DFT results

According to r²SCANh, rhombohedral Al3ScO6 in R3 has a calculated maximum bandgap in the neighbourhood of the Fermi energy of 6.821 eV and a calculated HOMO-LUMO energy gap ΔE_HL of 6.821 eV.
According to DFT (PBEsol), the point defect Al_B⁰ (4-fold site) in tetragonal InB5Al2N8 in I-4m2 (32-atom host supercell) has a calculated maximum bandgap in the neighbourhood of the Fermi energy of 2.990 eV and a calculated HOMO-LUMO energy gap ΔE_HL of 2.990 eV.
According to r2SCAN meta-GGA, a neutral O interstitial in CdBe4S3Se2 in Cm (30-atom cell) has a calculated maximum bandgap in the neighbourhood of the Fermi energy of 1.968 eV and a calculated HOMO-LUMO energy gap ΔE_HL of 1.968 eV.
According to r²SCANh, the point defect P_S in wurtzite CdS (+0.75% (0001) epitaxial strain, dopant fraction 1/18) has a calculated maximum bandgap in the neighbourhood of the Fermi energy of 1.295 eV, a calculated HOMO-LUMO energy gap ΔE_HL of 0.504 eV, a total magnetization of the cell of 1 μ_B and a largest atomic spin magnetic moment of 0.227 μ_B. As measured, undoped CdS (P63mc) has a band gap of 2.42 eV (bulk).
According to r²SCANh, the point defect In_Al⁰ (site 1 of 2) in rhombohedral ordered In0.5AlGa0.5S3 in R3 (30-atom host supercell) has a calculated maximum bandgap in the neighbourhood of the Fermi energy of 2.847 eV and a calculated HOMO-LUMO energy gap ΔE_HL of 2.847 eV.
According to DFT (PBEsol), the point defect V_P⁰ (site 1 of 4) in monoclinic Ga2In5P7 in Cm (28-atom host supercell) (remark: doubtful: the moment doesn't fit the electron count, so bands are partly filled on this k-mesh) has a calculated maximum bandgap in the neighbourhood of the Fermi energy of 0.221 eV and a calculated HOMO-LUMO energy gap ΔE_HL of 0.000 eV.
According to HSE06 hybrid DFT, wurtzite InP in P63mc has a calculated maximum bandgap in the neighbourhood of the Fermi energy of 1.307 eV and a calculated HOMO-LUMO energy gap ΔE_HL of 1.307 eV. Measurements on InP (P63mc) find a band gap of 1.42 eV (nanostructure, 300 K, photoluminescence).
According to HSE06 hybrid DFT, Hf substituting for Zr in Pb2ZrTiO6 in P4mm (1 in 4) has a calculated maximum bandgap in the neighbourhood of the Fermi energy of 3.510 eV and a calculated HOMO-LUMO energy gap ΔE_HL of 3.510 eV.
According to r2SCAN meta-GGA, the point defect Sb_Se in a sheet of W3S4Se2 (25% Sb doping) has a calculated maximum bandgap in the neighbourhood of the Fermi energy of 1.683 eV and a calculated HOMO-LUMO energy gap ΔE_HL of 0.000 eV.
According to HSE03, cubic NiRb2F6 in Fm-3m has a calculated maximum bandgap in the neighbourhood of the Fermi energy of 5.443 eV and a calculated HOMO-LUMO energy gap ΔE_HL of 4.135 eV.
According to r²SCAN+rVV10, a neutral Al vacancy (next to 3 C and 2 O) in Al2CO in P-6m2 (32-atom cell) has a calculated maximum bandgap in the neighbourhood of the Fermi energy of 0.966 eV and a calculated HOMO-LUMO energy gap ΔE_HL of 0.000 eV.
According to HSE03, the point defect Mn_Cd (site 3 of 5) in monoclinic ordered CdS0.8Se0.2 in Cm (1-in-15 replacement) has a calculated maximum bandgap in the neighbourhood of the Fermi energy of 1.633 eV, a calculated HOMO-LUMO energy gap ΔE_HL of 1.633 eV, a total magnetization of the cell of 5 μ_B and a largest atomic spin magnetic moment of 4.410 μ_B.
According to LAK, the point defect Ce_Si (6-fold site) in tetragonal Si3N4 in I41/amd (1-in-12 replacement) has a calculated maximum bandgap in the neighbourhood of the Fermi energy of 2.115 eV and a calculated HOMO-LUMO energy gap ΔE_HL of 2.115 eV. Experimentally, undoped Si3N4 (amorphous) has a band gap of 5.0 eV (approximate value).
According to DFT (PBEsol), the point defect V_O⁰ in rock-salt MgO (32-atom host supercell) has a calculated maximum bandgap in the neighbourhood of the Fermi energy of 3.083 eV and a calculated HOMO-LUMO energy gap ΔE_HL of 3.083 eV. Experimentally, undoped MgO (Fm-3m) has a band gap of 7.7 eV (approximate).
At the HSE06@PBE level, the point defect Sr_Ba in tetragonal SnZrBa2O6 in P4/mmm (1-in-6 replacement) shows a calculated maximum bandgap in the neighbourhood of the Fermi energy of 4.108 eV and a calculated HOMO-LUMO energy gap ΔE_HL of 4.108 eV. In experiments on undoped BaZr0.5Sn0.5O3 (alloy, Pm-3m), the band gap is 4.2 eV (UV-vis diffuse reflectance at room temperature).
At the HSE06@PBE level, rhombohedral MgSrSe2 in R-3m (-1.5% biaxial strain in the (0001) plane ({111} of the parent cubic lattice)) shows a calculated maximum bandgap in the neighbourhood of the Fermi energy of 3.353 eV and a calculated HOMO-LUMO energy gap ΔE_HL of 3.353 eV.
At the r²SCANh level, rhombohedral ordered In0.2Ga0.4Al0.4As in R3m shows a calculated maximum bandgap in the neighbourhood of the Fermi energy of 1.365 eV and a calculated HOMO-LUMO energy gap ΔE_HL of 1.365 eV.
According to DFT (PBEsol), Sn substituting for Ti (site 1 of 2) in HfTi3O8 in Immm (1 in 9) has a calculated maximum bandgap in the neighbourhood of the Fermi energy of 2.080 eV and a calculated HOMO-LUMO energy gap ΔE_HL of 2.080 eV.
At the r2SCAN meta-GGA level, In substituting for Si in Ge2SiN4 in I-42d (1 in 4) shows a calculated maximum bandgap in the neighbourhood of the Fermi energy of 2.452 eV and a calculated HOMO-LUMO energy gap ΔE_HL of 0.000 eV.
According to SCAN, the point defect As_P (site 3 of 3) in a sheet of SiP (1-in-18 replacement) has a calculated maximum bandgap in the neighbourhood of the Fermi energy of 2.174 eV and a calculated HOMO-LUMO energy gap ΔE_HL of 2.174 eV.
According to HSE06@PBE, the point defect N_O (site 3 of 4) in monoclinic Sn3HfO8 in P2/m (12.5% N doping) has a calculated maximum bandgap in the neighbourhood of the Fermi energy of 2.154 eV, a calculated HOMO-LUMO energy gap ΔE_HL of 2.154 eV, a total magnetization of the cell of 1 μ_B and a largest atomic spin magnetic moment of 0.310 μ_B.
According to HSE06@PBE, the point defect S_Ga⁰ in a sheet of GaS (36-atom host supercell) has a calculated maximum bandgap in the neighbourhood of the Fermi energy of 1.741 eV, a calculated HOMO-LUMO energy gap ΔE_HL of 0.713 eV, a total magnetization of the cell of 1 μ_B and a largest atomic spin magnetic moment of 0.260 μ_B.
At the HSEsol level, a neutral Hg vacancy in CdHgSSe in R3m (28-atom cell) shows a calculated maximum bandgap in the neighbourhood of the Fermi energy of 0.736 eV, a calculated HOMO-LUMO energy gap ΔE_HL of 0.061 eV, a total magnetization of the cell of 2 μ_B and a largest atomic spin magnetic moment of 0.116 μ_B.
According to PBE0@PBE, the point defect N_O (next to 1 Al, 1 La and 2 Y) in rhombohedral AlY2LaO6 in R3 (8.33% N doping) (remark: doubtful) has a calculated maximum bandgap in the neighbourhood of the Fermi energy of 2.992 eV.
At the PBE0 level, 2H-GaCuO2 shows a calculated maximum bandgap in the neighbourhood of the Fermi energy of 3.163 eV and a calculated HOMO-LUMO energy gap ΔE_HL of 3.163 eV. When GaCuO2 (delafossite) is measured, the optical gap is 3.6 eV (direct absorption edge).
At the PBE0@PBE level, a neutral Si vacancy (site 1 of 2) in YSi2TaO8 in I-4 (24-atom cell) shows a calculated maximum bandgap in the neighbourhood of the Fermi energy of 2.662 eV, a calculated HOMO-LUMO energy gap ΔE_HL of 2.023 eV, a total magnetization of the cell of 4 μ_B and a largest atomic spin magnetic moment of 0.432 μ_B.
According to DFT (PBEsol), a neutral Si interstitial in hexagonal diamond Si in P63/mmc (36-atom cell) has a calculated maximum bandgap in the neighbourhood of the Fermi energy of 0.251 eV and a calculated HOMO-LUMO energy gap ΔE_HL of 0.000 eV. When undoped Si (4-layer polytype, P63/mmc) is measured, the band gap is 1.2 eV (optical transmission).
According to DFT (PBEsol), the point defect Bi_Se in a sheet of WSSe (8.33% Bi doping) has a calculated maximum bandgap in the neighbourhood of the Fermi energy of 1.448 eV and a calculated HOMO-LUMO energy gap ΔE_HL of 0.000 eV.
At the HSE06 hybrid DFT level, CdZnSnO4 in Imma shows a calculated maximum bandgap in the neighbourhood of the Fermi energy of 2.127 eV and a calculated HOMO-LUMO energy gap ΔE_HL of 2.127 eV.
According to DFT (PBEsol), the point defect V_O⁰ (site 1 of 4) in tetragonal ordered Ba0.5Sr0.5TiO3 in P4mm (30-atom host supercell) (remark: doubtful: the moment doesn't fit the electron count, so bands are partly filled on this k-mesh) has a calculated maximum bandgap in the neighbourhood of the Fermi energy of 1.966 eV and a calculated HOMO-LUMO energy gap ΔE_HL of 0.000 eV. Measurements on Ba0.5Sr0.5TiO3 (alloy, Pm-3m) find a band gap of 3.46 eV (film, optical absorption edge).
At the HSE06 hybrid DFT level, monoclinic ordered GeS0.5Se1.5 in C2 shows a calculated maximum bandgap in the neighbourhood of the Fermi energy of 2.722 eV and a calculated HOMO-LUMO energy gap ΔE_HL of 2.722 eV.
According to r2SCAN meta-GGA, trigonal ordered CdS0.75Se0.25 in P3m1 has a calculated maximum bandgap in the neighbourhood of the Fermi energy of 1.271 eV and a calculated HOMO-LUMO energy gap ΔE_HL of 1.271 eV.